r2SCAN+rVV10 predicts that monoclinic potassium germanium trichloride (space group P21/m) has a maximum phonon frequency ω_max at the Gamma point (no NAC) of 327 cm-1, a dominant Raman peak position (120–400 cm⁻¹ window) of 247 cm-1, a Raman scattering efficiency of the strongest peak in the 120–400 cm⁻¹ range of 726.5 10⁻⁹ per cm and steradian, a combined scattering efficiency of all Raman peaks from 120 to 400 cm⁻¹ (longitudinal optical phonons omitted) of 1182.8 10⁻⁹ per cm and steradian and a Raman area ratio A_peak/A_total (strongest peak within 120–400 cm⁻¹ over full spectrum) of 55 %.
r²SCAN gives ZrV2H4 (space group I41/a) a maximum phonon frequency ω_max at the Gamma point (no NAC) of 1490 cm-1, a lowest optical phonon frequency of 134 cm-1 and a frequency of H vibrating in phase with its periodic images of 1247 cm-1.
r²SCAN predicts that BaZr(BO3)2 (space group R-3) has a maximum phonon frequency ω_max at the Gamma point (no NAC) of 1254 cm-1, a dominant Raman peak position (120–400 cm⁻¹ window) of 369 cm-1, a Raman scattering efficiency of the strongest peak in the 120–400 cm⁻¹ range of 73.1 10⁻⁹ per cm and steradian, a combined scattering efficiency of all Raman peaks from 120 to 400 cm⁻¹ (longitudinal optical phonons omitted) of 165.2 10⁻⁹ per cm and steradian and a Raman area ratio A_peak/A_total (strongest peak within 120–400 cm⁻¹ over full spectrum) of 31 %.
r²SCAN gives rhombohedral Y2Rh3Zn14 (space group R-3m) a maximum phonon frequency ω_max at the Gamma point (no NAC) of 269 cm-1, a lowest optical phonon frequency of 70 cm-1 and a frequency of Y vibrating in phase with its periodic images of 124 cm-1.
r²SCAN gives Lu2ZnO2I4 (space group P-4m2) a maximum phonon frequency ω_max at the Gamma point (no NAC) of 518 cm-1, a dominant Raman peak position (120–400 cm⁻¹ window) of 122 cm-1, a Raman scattering efficiency of the strongest peak in the 120–400 cm⁻¹ range of 338.2 10⁻⁹ per cm and steradian, a combined scattering efficiency of all Raman peaks from 120 to 400 cm⁻¹ (longitudinal optical phonons omitted) of 367.8 10⁻⁹ per cm and steradian and a Raman area ratio A_peak/A_total (strongest peak within 120–400 cm⁻¹ over full spectrum) of 59 %.
r²SCAN predicts that KLaO2 (space group R-3m) has a maximum phonon frequency ω_max at the Gamma point (no NAC) of 419 cm-1, a dominant Raman peak position (120–400 cm⁻¹ window) of 280 cm-1, a Raman scattering efficiency of the strongest peak in the 120–400 cm⁻¹ range of 251.0 10⁻⁹ per cm and steradian, a combined scattering efficiency of all Raman peaks from 120 to 400 cm⁻¹ (longitudinal optical phonons omitted) of 251.0 10⁻⁹ per cm and steradian and a Raman area ratio A_peak/A_total (strongest peak within 120–400 cm⁻¹ over full spectrum) of 96 %.
r²SCAN predicts that tetragonal Ba(N3)I (space group I4/mmm) has a maximum phonon frequency ω_max at the Gamma point (no NAC) of 2216 cm-1.
r²SCAN gives La2Ti2O7 (space group Cmc21) a maximum phonon frequency ω_max at the Gamma point (no NAC) of 816 cm-1, a dominant Raman peak position (120–400 cm⁻¹ window) of 226 cm-1, a Raman scattering efficiency of the strongest peak in the 120–400 cm⁻¹ range of 360.2 10⁻⁹ per cm and steradian, a combined scattering efficiency of all Raman peaks from 120 to 400 cm⁻¹ (longitudinal optical phonons omitted) of 1773.2 10⁻⁹ per cm and steradian and a Raman area ratio A_peak/A_total (strongest peak within 120–400 cm⁻¹ over full spectrum) of 11 %.
r²SCAN predicts that ThCr2Si2-type BaRu2As2 (space group I4/mmm) has a maximum phonon frequency ω_max at the Gamma point (no NAC) of 278 cm-1, a lowest optical phonon frequency of 76 cm-1 and a frequency of Ba vibrating in phase with its periodic images of 70 cm-1.
r²SCAN gives monoclinic lithium tungsten oxide (space group P2/c) a maximum phonon frequency ω_max at the Gamma point (no NAC) of 890 cm-1.
r²SCAN predicts that monoclinic lanthanum niobate has a maximum phonon frequency ω_max at the Gamma point (no NAC) of 803 cm-1, a dominant Raman peak position (120–400 cm⁻¹ window) of 321 cm-1, a Raman scattering efficiency of the strongest peak in the 120–400 cm⁻¹ range of 257.9 10⁻⁹ per cm and steradian, a combined scattering efficiency of all Raman peaks from 120 to 400 cm⁻¹ (longitudinal optical phonons omitted) of 704.2 10⁻⁹ per cm and steradian and a Raman area ratio A_peak/A_total (strongest peak within 120–400 cm⁻¹ over full spectrum) of 19 %. When it is measured, the highest zone-centre phonon is 803.4 cm⁻¹ (monoclinic fergusonite, powder, 300 K, Raman spectroscopy).
r²SCAN predicts that tetragonal SrIrGe3 (space group I4mm) has a maximum phonon frequency ω_max at the Gamma point (no NAC) of 235 cm-1, a lowest optical phonon frequency of 99 cm-1 and a frequency of Sr vibrating in phase with its periodic images of 119 cm-1.
r²SCAN predicts that monoclinic antimony(III) phosphate (space group P21/m) has a maximum phonon frequency ω_max at the Gamma point (no NAC) of 1105 cm-1, a dominant Raman peak position (700–1400 cm⁻¹ window) of 1055 cm-1, a Raman scattering efficiency of the strongest peak in the 700–1400 cm⁻¹ range of 108.4 10⁻⁹ per cm and steradian, a combined scattering efficiency of all Raman peaks from 700 to 1400 cm⁻¹ (longitudinal optical phonons omitted) of 125.3 10⁻⁹ per cm and steradian and a Raman area ratio A_peak/A_total (strongest peak within 700–1400 cm⁻¹ over full spectrum) of 13 %. Measurements on it find a highest zone-centre phonon of 1053 cm⁻¹ (monoclinic layered, powder, 300 K, Raman scattering).
r2SCAN+rVV10 gives trigonal thorium titanate (space group P-31m) a maximum phonon frequency ω_max at the Gamma point (no NAC) of 733 cm-1, a dominant Raman peak position (120–400 cm⁻¹ window) of 234 cm-1, a Raman scattering efficiency of the strongest peak in the 120–400 cm⁻¹ range of 182.5 10⁻⁹ per cm and steradian, a combined scattering efficiency of all Raman peaks from 120 to 400 cm⁻¹ (longitudinal optical phonons omitted) of 210.3 10⁻⁹ per cm and steradian and a Raman area ratio A_peak/A_total (strongest peak within 120–400 cm⁻¹ over full spectrum) of 10 %. When ThTi2O6 (brannerite (monoclinic), C2/m) is measured, the highest zone-centre phonon is 765 cm⁻¹ (ceramic, Raman spectroscopy).
r²SCAN predicts that orthorhombic CsBi2F7 (space group Cmm2) has a maximum phonon frequency ω_max at the Gamma point (no NAC) of 437 cm-1, a dominant Raman peak position (120–400 cm⁻¹ window) of 290 cm-1, a Raman scattering efficiency of the strongest peak in the 120–400 cm⁻¹ range of 55.1 10⁻⁹ per cm and steradian, a combined scattering efficiency of all Raman peaks from 120 to 400 cm⁻¹ (longitudinal optical phonons omitted) of 198.7 10⁻⁹ per cm and steradian and a Raman area ratio A_peak/A_total (strongest peak within 120–400 cm⁻¹ over full spectrum) of 20 %.
r2SCAN+rVV10 gives tetragonal barium hydride chloride (space group P4/nmm) a maximum phonon frequency ω_max at the Gamma point (no NAC) of 910 cm-1, a position of the strongest IR band of 747 cm-1, a relative contribution of the strongest band to the total infrared intensity of 65 %, a maximum IR mode intensity of 2156 km/mol per formula unit and a ΣI_IR/V (all modes) of 48.01 km/mol per Å³.